First-principles data

CaAuBi2 [P4/nmm], (100) surface, 11.7 Å film; PBEsol; work function: 3.8 eV
HfNb2C2 [C2/m], Y substituting for Hf, 1 in 7; HSE06; energy of substitution: 1.1 eV
η-TiNi<sub>3</sub>, (0001) surface, 6.2 Å thick film; MEAM (force field); surface energy per unit area: 2.1 J m⁻²
HfWO4 [I41md], (100) surface, 10.2 Å film; r²SCAN+rVV10; surface energy per unit area: 1.4 J m⁻²
LuVO3 [Pnma], (100) surface, 8.3 Å film; HSEsol (remark: doubtful: the result may have an error that comes from the set-up or the analysis); maximum atom-resolved spin moment: 1.611 Bohr magnetons
Al<sub>4</sub>NPAs<sub>2</sub> [Pmm2]; HSE03; near-Fermi-level density of states (DOS, window half-width ≈ 0.4 eV): 0.018 states/eV per atom
2H delafossite YCuO<sub>2</sub>, Ni substitutional on Cu (NiCu), 1 of 8 replaced; r²SCAN; total magnetization of the cell: 1.002 Bohr magnetons; maximum atom-resolved spin moment: 0.916 Bohr magnetons
Hf<sub>2</sub>PtS<sub>6</sub> [P-3m1], P substitutional on S (PS) (site 3 of 3), 1 of 24 replaced; PET-OMat-S+D3(BJ) (machine-learned potential); energy of substitution: 2.6 eV
SrPtCuAs<sub>2</sub> [P4/nmm], neutral interstitial As (As<sub>i</sub>), pure-element reservoirs, 30-atom supercell; PET-OMAD-S (machine-learned potential); defect formation energy: 1.7 eV
YRh2PdGa4 [R-3m], neutral Pd vacancy, 32-atom cell, from the pure elements; r²SCAN+D3(BJ); defect formation energy: 1.1 eV
Pd<sub>5</sub>Au<sub>4</sub>Ag<sub>2</sub> [P-1], (100) surface, 4.8 Å thick film; EAM (force field); surface energy per unit area: 1.5 J m⁻²
Bi<sub>2</sub>Se<sub>2</sub>Te [Immm], (100) surface, 10.6 Å thick film; PBEsol; calculated E<sub>g</sub> (direct): 0.460 eV; vs experiment: bulk Bi2Se2Te (alloy, R-3m): band gap 0.25 eV (ARPES at 10-80 K)
Rh<sub>3</sub>Co<sub>2</sub>Ru<sub>2</sub>Ti [Pmm2]; r²SCAN (remark: doubtful: it includes the strain energy of another functional's geometry); mixing energy relative to Rh<sub>3</sub>Co<sub>4</sub>Ti and Rh<sub>3</sub>Ru<sub>4</sub>Ti in the Pmm2 structure: 18.83 meV per atom
Ba2YS3, (010) film, about 13 Å thick (on the ordered crystal's own axes); PBEsol; near-Fermi-level density of states (DOS, window half-width ≈ 0.2 eV): 0.400 states/eV per atom
Ga<sub>2</sub>AlB<sub>2</sub>As<sub>5</sub> [R3m], (11-20) surface, 5.6 Å thick film; PET-OMAD-S (machine-learned potential); surface energy per unit area: 0.6 J m⁻²
LaY<sub>4</sub>Al<sub>2</sub> [R-3m], (10-11) surface, 9.0 Å thick film; r²SCAN; work function: 2.7 eV